hexagonal close-packed Al
functional: PBE
volume: 16.7 Å³/atom
experiment: Al (Fm-3m): volume = 16.60 Å³/atom (diffraction)

β-HgS
functional: Stillinger-Weber (force field)
volume: 25.1 Å³/atom
experiment: volume = 25.05 Å³/atom (diffraction)